Simulation summary

* monoclinic Au₃Ag₂In₂Si₃ (Pm, #6): r2SCAN density 9.692 g cm⁻³, average nearest-neighbour interatomic distance 2.622 Å, unit-cell edge length a 5.650 Å, cell parameter along the b axis 3.320 Å, c 10.59 Å, conventional unit cell angle β 105.0 °
* Hf2Pd (I4/mmm): r2SCAN density 13.31 g cm⁻³, average nearest-neighbour interatomic distance 2.874 Å, unit-cell edge length a 3.275 Å, c 10.78 Å, mean distance d_avg of the 12 nearest atoms from the Pd site 3.008 Å; vs measured: a = 3.251, c = 11.061 Å (X-ray powder diffraction)
* orthorhombic Sn₂SiGeSe₈ (Pmmm, #47): r2SCAN density 5.280 g cm⁻³, average nearest-neighbour interatomic distance 2.558 Å, unit-cell edge length a 3.809 Å, cell parameter along the b axis 8.845 Å, c 9.054 Å, average distance from the Se site to its first coordination shell 2.627 Å
* LuY (R-3m): PBEsol density 7.569 g cm⁻³, average nearest-neighbour interatomic distance 3.444 Å, unit-cell edge length a 3.449 Å, c 16.86 Å, minimum Lu–neighbor distance d_min 3.444 Å
* Li2PdI6 (I4/mmm): r2SCAN density 4.467 g cm⁻³, average nearest-neighbour interatomic distance 2.957 Å, unit-cell edge length a 8.654 Å, c 8.754 Å, mean distance d_avg of the 8 nearest atoms from the Li site 3.784 Å
* hexagonal chromium antimonide (P6₃/mmc, #194), started as wurtzite: PBE density 5.612 g cm⁻³, average nearest-neighbour interatomic distance 2.689 Å, unit-cell edge length a 4.698 Å, c 5.379 Å, minimum Cr–neighbor distance d_min 2.689 Å; vs measured: CrSb (hexagonal, P63/mmc): density = 7.11 g/cm³ (298 K)
* orthorhombic Rb₂Sr₂Cl₃I₃ (Pmmm, #47): PBE density 3.048 g cm⁻³, average nearest-neighbour interatomic distance 3.215 Å, unit-cell edge length a 5.624 Å, cell parameter along the b axis 6.169 Å, c 13.09 Å, mean distance d_avg of the 6 nearest atoms from the Sr site 3.056 Å
* tetragonal niobium dioxide (I4₁/amd, #141): PBE density 5.755 g cm⁻³, average nearest-neighbour interatomic distance 2.018 Å, unit-cell edge length a 4.034 Å, c 8.860 Å, mean distance d_avg of the 6 nearest atoms from the Nb site 2.065 Å; vs measured: NbO2 (I41/a): density = 5.9 g/cm³ (single crystal, 293 K)
* tetragonal silver indium selenide (I4₁/amd, #141): PBEsol density 7.266 g cm⁻³, average nearest-neighbour interatomic distance 2.774 Å, unit-cell edge length a 5.548 Å, c 11.30 Å, minimum Ag–neighbor distance d_min 2.774 Å; vs measured: AgInSe2 (chalcopyrite, I-42d): density = 5.81 g/cm³ (X-ray)
* tetragonal zirconium disulfide (I4₁/amd, #141): PBE+D3(BJ) density 3.771 g cm⁻³, average nearest-neighbour interatomic distance 2.534 Å, unit-cell edge length a 5.060 Å, c 10.69 Å, minimum Zr–neighbor distance d_min 2.534 Å; vs measured: ZrS2 (phase not stated): density = 3.87 g/cm³ (hexagonal)
* trigonal Pb₃Hg₃S₃TeSe₂ (P31m, #157): PBEsol density 7.044 g cm⁻³, average nearest-neighbour interatomic distance 2.682 Å, unit-cell edge length a 7.288 Å, c 8.226 Å, mean distance d_avg of the 4 nearest atoms from the Pb site 2.969 Å
* tetragonal Pb₂TiMoO₆ (I4/m, #87): PBEsol density 8.839 g cm⁻³, average nearest-neighbour interatomic distance 2.122 Å, unit-cell edge length a 5.577 Å, c 7.903 Å, mean distance d_avg of the 12 nearest atoms from the Pb site 2.791 Å
* cubic zinc telluride, +1% biaxial strain in the (001) plane: PBE density 5.381 g cm⁻³, average nearest-neighbour interatomic distance 2.684 Å, shortest center-to-vertex distance in the Zn coordination polyhedron 2.684 Å, d_max from Zn to its first coordination shell 2.684 Å, ε_⊥ (normal to the (001) plane) -1.074 %; vs measured: unstrained ZnTe (F-43m): density = 5.7 g/cm³ (300 K)
* HfTiSi2 (Pmmm): LDA density 7.702 g cm⁻³, average nearest-neighbour interatomic distance 2.659 Å, unit-cell edge length a 3.701 Å, cell parameter along the b axis 3.820 Å, c 4.309 Å, mean distance d_avg of the 12 nearest atoms from the Hf site 2.793 Å
* monoclinic barium carbide (C2/c, #15): PBE density 3.777 g cm⁻³, average nearest-neighbour interatomic distance 1.833 Å, unit-cell edge length a 7.652 Å, cell parameter along the b axis 4.739 Å, c 8.354 Å, conventional unit cell angle β 110.5 °; vs measured: BaC2 (I4/mmm): density = 3.9 g/cm³ (X-ray density)
* 4H-SiC (P63mc): PBE density 3.172 g cm⁻³, average nearest-neighbour interatomic distance 1.894 Å, unit-cell edge length a 3.094 Å, c 10.13 Å, minimum Si–neighbor distance d_min 1.893 Å; vs measured: density = 3.2 g/cm³ (4-layer polytype, ceramic, sintered, mixed 4H/6H, powder with 1.69 wt% O), a = 3.08 Å (4H, may contain about 1 at% Al, X-ray diffraction)
* TiTa3Ru4 (Cmmm): PBE density 13.22 g cm⁻³, average nearest-neighbour interatomic distance 2.691 Å, unit-cell edge length a 6.630 Å, cell parameter along the b axis 12.28 Å, c 3.070 Å, mean distance d_avg of the 14 nearest atoms from the Ta site 2.924 Å
* InGaPSb (Ima2): PBE density 4.978 g cm⁻³, average nearest-neighbour interatomic distance 2.556 Å, unit-cell edge length a 8.577 Å, cell parameter along the b axis 8.602 Å, c 12.20 Å
* rhombohedral BiTiO₃ (R3m, #160): PBE density 7.840 g cm⁻³, average nearest-neighbour interatomic distance 2.045 Å, unit-cell edge length a 5.658 Å, c 6.988 Å, mean distance d_avg of the 6 nearest atoms from the Ti site 2.012 Å
* fcc titanium: PBE density 4.568 g cm⁻³, average nearest-neighbour interatomic distance 2.909 Å, unit-cell edge length a 4.113 Å, minimum Ti–neighbor distance d_min 2.909 Å; vs measured: Ti (fcc, Fm-3m): a = 4.116 Å (film, nanostructure, nanocrystalline, ECR plasma sputtered on NaCl, X-ray and electron diffraction); Ti (hex, P63/mmc): density = 4.51 g/cm³
* zinc-blende aluminum antimonide: PBEsol density 4.236 g cm⁻³, average nearest-neighbour interatomic distance 2.665 Å, unit-cell edge length a 6.156 Å, minimum Al–neighbor distance d_min 2.665 Å; vs measured: density = 4.26 g/cm³ (300 K), a = 6.136 Å (zincblende, 298 K)
* trigonal In₃GaAl₂As₆ (P3m1, #156): PBEsol density 4.981 g cm⁻³, average nearest-neighbour interatomic distance 2.520 Å, unit-cell edge length a 4.157 Å, c 20.44 Å, mean distance d_avg of the 4 nearest atoms from the As site 2.550 Å
* trigonal Ga₂BP₃ (P3m1, #156): PBEsol density 3.924 g cm⁻³, average nearest-neighbour interatomic distance 2.156 Å, unit-cell edge length a 3.631 Å, c 9.015 Å, mean distance d_avg of the 4 nearest atoms from the B site 2.123 Å
* cubic Sr₂TiSnO₆ (Fm-3m, #225), -1% biaxial strain in the (001) plane: PBEsol density 5.845 g cm⁻³, average nearest-neighbour interatomic distance 2.111 Å, shortest center-to-vertex distance in the Ti coordination polyhedron 1.922 Å, d_max from Ti to its first coordination shell 1.956 Å, ε_⊥ (normal to the (001) plane) 0.622 %